Within DFT-PBE, ordered Ga0.8Al0.2Sb (R3m) (remark: without LO-TO splitting) is found to have a highest zone-center phonon frequency of 310 cm-1.
Within MACE-MPA-0+D3(BJ) (machine-learned potential), wurtzite ZnO (P63mc) is found to have a volume of 12.2 Å³/atom. In experiments on ZnO (P63mc), the volume is 11.80 Å³/atom (diffraction).
Within PET-MAD-S 1.6 (machine-learned potential), the (11-20) surface of InAlSbAs (P3m1) (19.7 Å film) is found to have a surface energy of 0.53 J/m2.
Within DFT-PBEsol, the (100) surface of RuCoNiCu (I-4m2) (7.1 Å film) is found to have a work function of 5.08 eV.
Within HSE06+D3(BJ), the (110) surface of LaSO (Cmce) (5.4 Å thick film) is found to have an ionization energy of 4.62 eV.
The (10-10) surface of Fe-Ni compound Fe2Ni (P-3m1) (16.8 Å thick film) was studied in MEAM (force field), where its surface energy equals 2.35 J/m2.
YBCO (YBa2Cu3O7) was studied in DFT-r2SCAN, where its lattice constant a equals 3.813 Å, its lattice constant b equals 3.883 Å and its lattice constant c equals 11.62 Å. When it is measured, a = 3.819, b = 3.883, c = 11.669 Å (295 K, on the paper's own axes).
Within HSE06@PBE, the (100) surface of Zr2SnSiO8 (I-4m2) (10.2 Å thick film) is found to have an electron affinity of 3.82 eV.
titanium vanadium molybdenum silicide (TiV2MoSi8) (Pmm2) was studied in PET-MAD-S 1.6 (machine-learned potential), where its bulk modulus equals 151 GPa.
Within DFT-PBE, the Sr-Li compound SrLi3 (Fm-3m) (remark: doubtful: it includes the strain energy of another functional's geometry) is found to have an energy of mixing from Sr and Li in the Im-3m structure of 42.46 meV/atom.
Within DFT (LDA), Si_Ge^{0} in GeSi2N4 (Imma) (supercell size: 28 atoms, reference: pure elements) (remark: doubtful: it includes the strain energy of another functional's geometry) is found to have a formation energy of -2.60 eV.
The (010) surface of hafnium tantalum niobium carbide (HfTaNbC3) (Imm2) (9.0 Å thick film) was studied in DFT-r2SCAN, where its work function equals 3.41 eV.
Within revPBE, a sheet of BiSb3Se2Te4 is found to have an ionization energy of 5.08 eV.
The (010) surface of Ba2LaTaO6 (C2/m) (6.1 Å film) was studied in SevenNet-l3i5 (machine-learned potential), where its surface energy equals 0.84 J/m2.
Within DFT (LDA), the (010) surface of MoPt2-type VPt2 (5.7 Å thick film) is found to have a density of states within about 0.2 eV of the Fermi level of 1.552 states/eV per atom.
The (100) surface of Ga3As2P (I-4m2) (6.0 Å thick film) was studied in PBE0@PBE, where its calculated band gap equals 1.63 eV.
Within HSE06@PBE, Zn3STe2 (P3m1) is found to have a calculated widest gap near the Fermi level of 1.115 eV and a calculated gap between filled and empty levels of 1.115 eV.
IrNiGeSi (Pmc21) was studied in DFT-r2SCAN, where its density of states within about 0.2 eV of the Fermi level equals 0.297 states/eV per atom.
ordered Sc0.5In0.5N (C2/m) was studied in RPBE (remark: doubtful: it includes the strain energy of another functional's geometry), where its formation energy equals -0.56 eV/atom.
Within DFT (LDA), RuNi2Si3 (P-4m2) is found to have a volume of 13.0 Å³/atom.
Hf_Zr in AuBe5-type ZrNi5 (on 1 of 4 sublattice sites) was studied in DFT-PBE (remark: doubtful), where its density of states within about 0.4 eV of the Fermi level equals 1.132 states/eV per atom, its spin polarisation near the Fermi level equals -18.21 % and its net spin moment of the cell equals 2.223 μB.
Na4SrCaV8O24 (P422) was studied in DFT-PBEsol, where its density equals 3.090 g/cm³, its mean distance to the nearest neighbour equals 1.805 Å, its lattice constant a equals 10.45 Å, its lattice constant c equals 4.977 Å, its mean distance from Sr to its 8 nearest neighbours equals 2.540 Å and its mean distance from Ca to its 8 nearest neighbours equals 2.448 Å.
geikielite (magnesium titanium trioxide) was studied in r2SCANh, where its calculated band gap equals 4.87 eV. In experiments on it, the band gap is 3.7 eV (298 K).
The (010) surface of antimony orthophosphate (P21/m) (14.6 Å thick film) was studied in DFT-PBEsol, where its electron affinity equals 3.15 eV.